We ran r2SCAN+rVV10 on calcite-type NaNO₃ and found that its bulk modulus is 36 GPa. In the lab, NaNO3 (R-3c) shows a bulk modulus of 25.8 GPa (298 K). When TiPO₄ (I4₁/amd) is calculated with r²SCAN, the bulk modulus is 169 GPa. Experiment gives TiPO4 (Cmcm) a bulk modulus of 72 GPa (single crystal, room-temperature X-ray diffraction under pressure).